Calculated properties

L12 trinickel aluminide
functional: BLYP
speed of sound for longitudinal waves: 5.97 km/s
speed of sound (shear): 3.16 km/s
Debye temp.: 456 K
expt.: Debye temperature = 462 K (from elastic constants, from measured elastic constants)